Calculated properties

Ta₂LiAgO₆ (Cmmm)
functional: SevenNet-0 (machine-learned potential)
bulk modulus B0: 154 GPa

NiRu₂ (P3̄m1)
functional: MACE-MPA-0 (machine-learned potential)
bulk modulus B0: 246 GPa

Ga₂InAlO₆ (Cm)
functional: SevenNet-l3i5 (machine-learned potential)
bulk modulus B0: 98 GPa

LaTe (Fm3̄m), with the lattice vectors of LaSe
functional: r2SCAN
bulk modulus B0: 123 GPa

PtTe₂ (Pa3̄)
functional: r2SCAN
bulk modulus B0: 98 GPa

TaP (Fm3̄m)
functional: PBEsol
bulk modulus B0: 200 GPa
experiment: TaP (I41md): bulk modulus 225 GPa (synchrotron XRD in a diamond anvil cell)

Co2NCl (P-4m2)
functional: PBEsol
bulk modulus B0: 131 GPa

SnNiCl₆ (R3)
functional: LDA
bulk modulus B0: 25 GPa

hcp Au (P6₃/mmc)
functional: EAM (force field)
bulk modulus B0: 166 GPa
experiment: Au (fcc, Fm-3m): bulk modulus 173.2 GPa (293 K)

Ruddlesden-Popper Sr2TiO4 (I4/mmm)
functional: rigid-ion Morse (force field)
bulk modulus B0: 118 GPa

cubic perovskite HfSrO₃
functional: PBEsol
bulk modulus B0: 176 GPa

ZnSnN2 (P3m1)
functional: revPBE+D3(BJ)
bulk modulus B0: 126 GPa